Computed values

Within PBEsol, BaSr₂AlO₄F (No. 140) (-2.4% equibiaxial strain in (110)) is found to have a volume per atom of 14.1 Å^3/atom.
Zn₆STe₅ (No. 156) (-3% equibiaxial strain in (10-10)) was studied in HSE06, where its volume per atom equals 26.5 Å^3/atom.
Within PBEsol, CuAgAs₂N₄ (No. 82) is found to have a volume per atom of 11.9 Å^3/atom.
Within HSE06, Mg₂Al₆N (No. 225) is found to have a volume per atom of 16.1 Å^3/atom.
In the lab, Ni3Sb (Pmmn) at ambient pressure shows a volume of 13.02 Å³/atom (diffraction). Within PET-OMat-S (machine-learned potential), Ni3Sb (P63/mmc) (at 15 GPa) is found to have a volume per atom of 11.9 Å^3/atom.
CsRbIrCl4Br2 (I-4m2) (+1.2% biaxial strain in the (001) plane) was studied in PBEsol, where its volume per atom equals 29.3 Å^3/atom.
Experiment gives ZrGa (I41/amd) a volume of 19.20 Å³/atom (diffraction). ZrGa (Cmcm) was studied in PET-OMat-S (machine-learned potential), where its volume per atom equals 19.5 Å^3/atom.
Within MACE-MPA-0 (machine-learned potential), Ba₃NiRu₂Ir₃As₆ (No. 22) (+2.4% equibiaxial strain in (100)) is found to have a volume per atom of 22.6 Å^3/atom.
Zr₂VCu₃ (No. 123) was studied in r²SCAN+rVV10, where its volume per atom equals 15.4 Å^3/atom.
MgSnTe₂ (No. 129) was studied in PBEsol, where its volume per atom equals 28.7 Å^3/atom.
Measurements on VCo2Ga (Fm-3m) find a volume of 12.08 Å³/atom (diffraction). Within PBEsol, VCo₂Ga (No. 123) (P4/mmm atomic arrangement with 67% mixed pairs) is found to have a volume per atom of 11.5 Å^3/atom.
CuIn₃Sb₂Se₂ (No. 115) was studied in r2SCAN, where its volume per atom equals 29.7 Å^3/atom.
TiTaFeCo (No. 216) was studied in EAM (force field), where its volume per atom equals 13.9 Å^3/atom.
Within HSE06, CuCdGaS₃ (No. 8) (P1 atomic arrangement with 57% mixed pairs) is found to have a volume per atom of 21.0 Å^3/atom.
Experimentally, unstrained AuSn4 (Aea2) has a volume of 24.84 Å³/atom (diffraction). Within r2SCAN, η-AuSn₄ (No. 68) ([010] axis strained uniaxially by +2%) is found to have a volume per atom of 25.7 Å^3/atom.
Within r2SCAN, LaCdIn (No. 186) is found to have a volume per atom of 28.1 Å^3/atom.